Computed values

formula  space group  system  theory  remark  result  experimental value
CdHgSe2  P-4m2  -  PBEsol  -  shear modulus (Hill average) 14.70 GPa; Young's modulus (Hill average) 40.29 GPa; elastic constant C11 76.72 GPa; elastic constant C12 32.63 GPa; elastic constant C13 46.35 GPa; elastic constant C33 62.28 GPa  -
cubic NiAs2  -  -  PET-OMAD-S (machine-learned potential)  -  shear modulus (Hill average) 53.43 GPa; Young's modulus (Hill average) 139.9 GPa; elastic constant C11 214.6 GPa; elastic constant C12 76.26 GPa; elastic constant C44 44.92 GPa; Poisson's ratio (Hill average) 0.309  -
PtCu2Al intermetallic  Fm-3m  -  EAM (force field)  doubtful: the cell is unstable against strain in DFT  shear modulus (Hill average) 26.18 GPa; Young's modulus (Hill average) 73.81 GPa; elastic constant C11 139.7 GPa; elastic constant C12 134.0 GPa; elastic constant C44 74.08 GPa; Poisson's ratio (Hill average) 0.409  -
AgPt  P4/mmm  -  PET-OMAD-S (machine-learned potential)  -  shear modulus (Hill average) 57.24 GPa; Young's modulus (Hill average) 155.4 GPa; highest zone-centre vibration of the computed cell 196.3 cm⁻¹; Poisson's ratio (Hill average) 0.357; longitudinal speed of sound in a polycrystal 4.003 km/s; transverse speed of sound in a polycrystal 1.887 km/s  -
NbSiC2  P3m1  -  MACE-MPA-0 (machine-learned potential)  -  shear modulus (Hill average) 46.44 GPa; Young's modulus (Hill average) 125.1 GPa; elastic constant C11 237.6 GPa; elastic constant C12 103.3 GPa; elastic constant C13 112.0 GPa; elastic constant C33 141.5 GPa  -
Hf4CN3  Pm-3m  -  PET-OMAD-S (machine-learned potential)  -  shear modulus (Hill average) 170.1 GPa; Young's modulus (Hill average) 419.0 GPa; highest zone-centre vibration of the computed cell 586.6 cm⁻¹; energy of mixing from HfC and HfN in the Fm-3m structure -51.66 meV/atom; Poisson's ratio (Hill average) 0.232; longitudinal speed of sound in a polycrystal 5.945 km/s  -
chalcopyrite LiGaTe2  -  at 2 GPa  PET-OMAD-S (machine-learned potential)  -  shear modulus (Hill average) 13.82 GPa; Young's modulus (Hill average) 36.98 GPa; elastic constant C11 50.22 GPa; elastic constant C12 29.48 GPa; elastic constant C13 33.10 GPa; elastic constant C33 51.92 GPa  -
zincblende GaAs  F-43m  -  PBEsol  -  shear modulus (Hill average) 43.25 GPa; Young's modulus (Hill average) 107.5 GPa; elastic constant C11 109.7 GPa; elastic constant C12 49.52 GPa; elastic constant C44 55.16 GPa  shear modulus = 46.6 GPa, Young's modulus = 117 GPa, C11 = 118 GPa (293 K), C12 = 56.6 GPa (298 K), C44 = 59.4 GPa (at room temperature, on a single crystal)